{"compound": "RuPdNi2Ge4", "space_group": "Pm", "method": "BLYP", "theoretical Eg [eV]": 0.00}
{"compound": "KCsGe2Br6", "space_group": "Pm", "method": "DFT-r2SCAN", "remark": "doubtful", "directionally averaged hole effective mass (harmonic mean) [m_e]": 2.550}
{"compound": "Ga2TeSe", "space_group": "P-6m2", "system": "-1.6% strain applied along the [1-100] axis", "method": "PBEsol+D3(BJ)", "V/N [A^3/atom]": 25.5}
{"compound": "Ru", "experiment": "density = 12.4 g/cm³ (hexagonal), a = 2.71, c = 4.28 Å (hcp, 298 K)", "method": "DFT-PBE", "crystallographic density Dx [g/cm^3]": 12.20, "mean nearest-neighbour distance [Å]": 2.659, "unit-cell parameter a [Å]": 2.722, "unit cell dimension c [Å]": 4.289, "mean bond length between the Ru site and its 12 nearest neighbours [Å]": 2.690}
{"compound": "FeBiSc2O6", "space_group": "Cm", "system": "-1% isotropic strain within the (001) plane", "method": "DFT-PBEsol", "unit-cell parameter a [Å]": 8.325, "b [Å]": 5.941, "unit cell dimension c [Å]": 6.787, "crystallographic density Dx [g/cm^3]": 4.460, "mean nearest-neighbour distance [Å]": 1.930, "distance from scandium to the closest atom in its first coordination shell [Å]": 1.942}
{"compound": "V3Ga2N", "space_group": "P4132", "method": "DFT-PBEsol", "density of states within about 0.4 eV of the Fermi energy [states/eV per atom]": 0.631}
{"compound": "Pb3Mg3S2Se4", "space_group": "P4mm", "method": "DFT-PBE", "directionally averaged hole effective mass (harmonic mean) [m_e]": 0.348}
{"compound": "Mo4InS8", "space_group": "F-43m", "method": "rev-vdW-DF2", "remark": "doubtful: it includes the strain energy of another functional's geometry", "E_form [eV atom⁻¹]": -0.88}
{"compound": "akimotoite (MgSiO3)", "space_group": "R-3", "experiment": "highest zone-centre phonon = 802 cm⁻¹ (powder, 293 K, Raman spectroscopy)", "method": "DFT-PBEsol", "remark": "without LO-TO splitting", "top zone-centre optical mode [cm⁻¹]": 776}
{"compound": "HgCdCl4", "space_group": "P-4m2", "method": "PBE+D3(BJ)", "remark": "doubtful", "unit cell dimension c [Å]": 8.142}
{"compound": "SnGeSe2", "space_group": "Pmc21", "system": "+1.5% biaxial strain in the (001) plane", "method": "HSE06@PBE", "theoretical Eg [eV]": 1.12}
{"compound": "Cs3NaH4", "space_group": "Pmmm", "method": "DFT (LDA)", "E_form [eV atom⁻¹]": -0.35}